First-principles data

## cubic CaSiO3 perovskite (No. 221), +3% equibiaxial strain in (110)
DFT (r2SCAN) results
low-frequency dielectric constant: 30
lab value: unstrained CaSiO3 (wollastonite, P-1): static permittivity = 6

## TiRhPtAu (No. 47)
PET-OMAD-S (machine-learned potential) results
atomic volume: 15 Å³/atom

## BeCN2 (No. 122), pressurized to 12 GPa
evGW0@PBEsol results
theoretical smallest valence-to-conduction band gap at the same k-point: 6.872 eV

## Sn4GeSi3 (No. 8)
DFT (LDA) results
hole conductivity effective mass (directional harmonic mean): 0.087 m_e
ΔE_mix vs. Cm Ge5Si3 and Cm Sn5Si3: 13.89 meV per atom

## Ca2CuO3 (No. 71), +2% equibiaxial strain in (100)
CHGNet 0.3.0 (machine-learned potential) results
strain energy: 7.797 meV per atom
average in-plane normal stress (+ tensile, − compressive): 4.703 GPa

## Pb3CdSe2Te2 (No. 166)
rev-vdW-DF2 results
formation energy: -0.5 eV atom⁻¹

## InB4NP4 (No. 160)
PET-MAD-S 1.6 (machine-learned potential) results
atomic volume: 13 Å³/atom

## Ge3Se4O2 (No. 1), -1.2% equibiaxial strain in (010)
PET-OMAD-S (machine-learned potential) results
strain energy: 1.317 meV per atom
average in-plane normal stress (+ tensile, − compressive): -0.747 GPa

## B2 RuAl
PET-OMAD-S (machine-learned potential) results
G_Hill: 98.94 GPa
aggregate Young's modulus Y (VRH): 255.6 GPa
elastic constant C11: 299.8 GPa
elastic constant C12: 157.2 GPa
elastic constant C44: 123.2 GPa
ν (Hill average): 0.292
lab value: shear modulus = 106 GPa (polycrystal, experimental column of Table 8), Young's modulus = 267 GPa, Poisson's ratio = 0.28 (polycrystal, experimental column of Table 8)

## MgZn2S3 (No. 119)
DFT (PBEsol) results
atomic volume: 20 Å³/atom

## gahnite (ZnAl2O4), uniaxial [110] strain of -2.25%
hybrid DFT (HSE06) results
theoretical E_g: 6.0 eV

## xenotime YPO4
HSE03 results
theoretical E_g: 7.5 eV
lab value: optical gap = 8.55 eV (powder, 7 K, exciton peak in VUV luminescence excitation spectrum)

## GaB2N2P (No. 119), +1.2% equibiaxial strain in (001)
HSE06@PBE results
theoretical E_g: 1.8 eV

## CoPdAgIn (No. 47), [001]–[010] shear strain: +1.5%
v2-sregTM results
theoretical E_g: 0.0 eV

## Sn2SeS (No. 141)
BEEF-vdW results
formation energy: -0.5 eV atom⁻¹

## Nb2W5 (No. 166)
OFR2 results
atomic volume: 16 Å³/atom

## KTiF2BrCl (No. 139)
SevenNet-0 (machine-learned potential) results
bulk modulus B_0: 40 GPa

## SrBaO4 (No. 12)
DFT (r2SCAN) results
formation energy: -2.1 eV atom⁻¹

## Ba2SrCaSe4 (No. 65)
SCAN+rVV10 results
formation energy: -2.3 eV atom⁻¹

## RuCuBi2O6 (No. 146), pressurized to 4 GPa
HISS results
remark: not the ground state
total magnetic moment per atom: 0.3 μB per atom

## YBi3O4Se2 (No. 38), +1% equibiaxial strain in (001)
PET-MAD-S 1.6 (machine-learned potential) results
strain energy: 2.354 meV per atom
average in-plane normal stress (+ tensile, − compressive): 2.020 GPa

## ZrTaFe2 (No. 123)
rSCAN results
density of states N(E) averaged over approximately E_F ± 0.2 eV: 0.676 states/eV per atom
Fermi velocity averaged over the Fermi surface: 4.008 10⁵ m/s
spin polarization near E_F: 26.18 %
largest single-site spin moment (m_max): 1.397 μB

## Ru2NiAl3 (No. 123)
DFT (PBEsol) results
basal-plane resistivity due to electron-phonon scattering at room temperature: 9.601 micro-ohm cm
phonon-induced electrical resistivity in the c direction at room temperature: 16.48 micro-ohm cm
electron-phonon coupling constant λ: 0.269
300 K electron mean free path: 9.896 nm

## CaAuAs (No. 187), uniaxial [1-100] strain of +4.5%
PET-MAD-S 1.6 (machine-learned potential) results
strain energy: 10.71 meV per atom
tension-positive uniaxial stress: 3.197 GPa